GeSc2Se2Te2 (space group I-4m2) (+1.5% biaxial strain in the (001) plane, other dimensions held) was studied in MACE-MPA-0 (machine-learned potential), where its energy relative to the unstrained cell equals 5.145 meV/atom and its mean in-plane stress, positive in tension equals 1.978 GPa.

Measurements on unstrained CaSe (cubic, Fm-3m) find a density of 3.8 g/cm³ (298 K). Within PBE, rock-salt CaSe (space group Fm-3m) (-0.75% uniaxial strain along [110]) is found to have a density of 3.744 g/cm³, a mean distance to the nearest neighbour of 2.975 Å, a shortest distance from Se to its first shell of neighbours of 2.975 Å, a longest distance from Se to its first shell of neighbours of 2.984 Å and a mean transverse strain of 0.186 %.

Within MACE-MPA-0 (machine-learned potential), trigonal Ge1 Si1 W1 (space group No. 153) (-1.5% uniaxial strain along [0001]) is found to have an energy relative to the unstrained cell of 2.950 meV/atom and a uniaxial stress, positive in tension of -4.500 GPa.

trigonal Al1 Ga5 P6 (space group No. 156) was studied in PBEsol, where its hole mass (harmonic mean over directions) equals 0.277 m_e.

In the lab, unstrained NiMnSb (F-43m) shows an ordered moment of 3.85 μB (for Mn, XMCD sum rules). C1b NiMnSb (-1.2% uniaxial strain along [001]) was studied in PBEsol, where its density of states within about 0.2 eV of the Fermi level equals 0.247 states/eV per atom, its mean Fermi velocity equals 8.003 10⁵ m/s, its spin polarisation near the Fermi level equals 91.89 %, its largest spin moment on one atom equals 3.517 μB, its energy relative to the unstrained cell equals 0.989 meV/atom and its uniaxial stress, positive in tension equals -1.577 GPa.

trigonal Ni1 Pd2 Si6 (space group No. 164) was studied in PBE, where its density of states within about 0.2 eV of the Fermi level equals 0.337 states/eV per atom.

Within PET-OMat-S (machine-learned potential), MgAl3 (space group Cmmm) (remark: without LO-TO splitting) is found to have a highest zone-center phonon frequency of 315 cm-1.

Measurements on MgF2 (P42/mnm) find a formation enthalpy of -263.8 kcal/mol (298 K). Within revTPSS, fluorite-type MgF2 is found to have a formation energy of -3.39 eV/atom.

tetragonal Al4 Ni3 Pt1 (space group No. 123) was studied in PBE, where its density of states at the Fermi level equals 0.416 states/eV per atom.

Within PBE, orthorhombic Cr1 O2 S2 V1 (space group No. 65) is found to have a density of states within about 0.2 eV of the Fermi level of 0.428 states/eV per atom, a spin polarisation near the Fermi level of 62.28 % and a largest spin moment on one atom of 2.529 μB.

cubic Au1 Be1 (space group No. 221) was studied in PET-OMat-S (machine-learned potential), where its shear modulus (Hill average) equals 47.25 GPa, its Young's modulus (Hill average) equals 127.2 GPa and its energy relative to the P213 structure equals 44.53 meV/atom.

NiAs-type NiS (+2% uniaxial strain along [1-100], other dimensions held) was studied in SevenNet-l3i5 (machine-learned potential), where its lowest optical phonon at the zone centre (negative if imaginary) equals 81.50 cm⁻¹.

Within r2SCAN, hcp Ag (space group P63/mmc) (-3.6% biaxial strain in the (0001) plane) is found to have a density of states within about 0.2 eV of the Fermi level of 0.262 states/eV per atom, a mean Fermi velocity of 14.63 10⁵ m/s and a mean in-plane stress, positive in tension of -8.651 GPa.

rhombohedral Ga1 Mg1 O4 Sc1 (space group No. 160) was studied in SevenNet-l3i5 (machine-learned potential), where its volume equals 11.6 Å³/atom.

trigonal Cd1 Mg1 O4 Zn2 (space group No. 156) was studied in SevenNet-l3i5 (machine-learned potential), where its shear modulus (Hill average) equals 32.27 GPa, its Young's modulus (Hill average) equals 88.48 GPa, its elastic constant C11 equals 157.1 GPa, its elastic constant C12 equals 92.76 GPa, its elastic constant C13 equals 84.74 GPa and its elastic constant C33 equals 193.5 GPa.

Within PET-MAD-S 1.6 (machine-learned potential), monoclinic As1 Nb3 P2 (space group No. 8) (Cm order with 42% unlike pairs) is found to have a formation energy of -1.00 eV/atom.

CdS (space group P63mc) (on the lattice of CdSe) was studied in PBEsol, where its mean distance to the nearest neighbour equals 2.634 Å and its mean distance from the S site to its 4 nearest neighbours equals 2.637 Å.

Within r²SCAN+rVV10, tetragonal O6 Pb1 Sr2 Zr1 (space group No. 99) (on the lattice of Sr2ZrTiO6) is found to have a mean electron effective mass of 0.29 m_e.

Within SevenNet-l3i5 (machine-learned potential), rhombohedral C5 Ta8 (space group No. 166) is found to have a volume of 13.3 Å³/atom.

Within r2SCAN, tetragonal Al1 Mg1 Si1 (space group No. 129) is found to have a density of states within about 0.2 eV of the Fermi level of 0.326 states/eV per atom.

Within HSE06, a sheet of PbSe (-0.5% uniaxial strain in its plane, at right angles to a shortest lattice vector) is found to have an electron affinity of 3.01 eV.

When Ca (Fm-3m) is measured, the volume is 43.34 Å³/atom (diffraction). Within PET-OMat-S (machine-learned potential), fcc Ca (space group No. 225) is found to have a volume of 42.0 Å³/atom.

Within optB88-vdW, monoclinic Ge1 Mg1 O3 (space group No. 12) is found to have a mean electron effective mass of 0.35 m_e.

alpha-Fe2O3 (no spin) was studied in LAK, where its density of states within about 0.4 eV of the Fermi level equals 1.235 states/eV per atom.

tetragonal As4 B1 V1 Zn2 (space group No. 82) was studied in PBEsol, where its formation energy equals 0.09 eV/atom.

A sheet of AsSbSeTe2 (on the lattice of ScSbSeTe2) was studied in r2SCAN (remark: doubtful), where its ionization energy equals 5.81 eV.

tetragonal La1 Sb1 Te1 (space group No. 129) (-1.6% biaxial strain in the (110) plane) was studied in PBE, where its energy relative to the unstrained cell equals 6.923 meV/atom and its mean in-plane stress, positive in tension equals -2.283 GPa.

Within PBEsol, hexagonal Li1 N1 Sn1 (space group No. 186) is found to have a formation energy of -0.29 eV/atom.

CsNiCl3-type CsCdBr3 (+1% uniaxial strain along [11-20]) was studied in PBE+D3(BJ), where its energy relative to the unstrained cell equals 0.281 meV/atom and its uniaxial stress, positive in tension equals 0.256 GPa.

orthorhombic Ge1 O8 Si2 Sn1 (space group No. 44) (-2% biaxial strain in the (010) plane) was studied in PBEsol (remark: doubtful), where its energy relative to the unstrained cell equals 17.34 meV/atom.

La3YO6 (space group P3m1) was studied in PBE (remark: doubtful), where its hole mass (harmonic mean over directions) equals 2.554 m_e.

Within RPBE, Ge9Si5 (space group R3m) is found to have a hole mass (harmonic mean over directions) of 0.129 m_e.